{"compound": "Li6CoF8", "space_group": "Fm-3m", "method": "r2SCAN+U", "volume per atom [Å3/atom]": 9.1}
{"compound": "gallium(III) sulfide (Ga2S3)", "space_group": "Cmc21", "method": "r2SCAN+rVV10", "volume per atom [Å3/atom]": 21.2, "measured": "Ga2S3 (Cc): volume = 21.34 Å³/atom (294 K, diffraction)"}
{"compound": "LaAu3TlIn3", "space_group": "Pmm2", "method": "r²SCAN", "volume per atom [Å3/atom]": 24.3}
{"compound": "LiBF4", "space_group": "P21/m", "method": "r²SCAN", "volume per atom [Å3/atom]": 11.0, "measured": "LiBF4 (P3121): volume = 12.67 Å³/atom (200 K, diffraction)"}
{"compound": "YCuOSe", "space_group": "P4/nmm", "method": "LDA", "volume per atom [Å3/atom]": 15.3}
{"compound": "wurtz-stannite Cu2HgSiS4", "method": "HSE06", "volume per atom [Å3/atom]": 19.6}
{"compound": "InPb", "space_group": "P4/mmm", "method": "r²SCAN", "volume per atom [Å3/atom]": 28.9}
{"compound": "Y2Pa2CH3", "space_group": "P3m1", "method": "r²SCAN", "volume per atom [Å3/atom]": 15.8}
{"compound": "La2BeCO", "space_group": "I4mm", "method": "r2SCAN+rVV10", "volume per atom [Å3/atom]": 16.9}
{"compound": "HoTl2In5", "space_group": "P4/mmm", "method": "r²SCAN", "volume per atom [Å3/atom]": 26.4}
{"compound": "Li4TlSe", "space_group": "Cmcm", "method": "PBE", "volume per atom [Å3/atom]": 18.9}
{"compound": "CsLiHfSe3", "space_group": "Cmcm", "method": "r2SCAN+rVV10", "volume per atom [Å3/atom]": 26.6}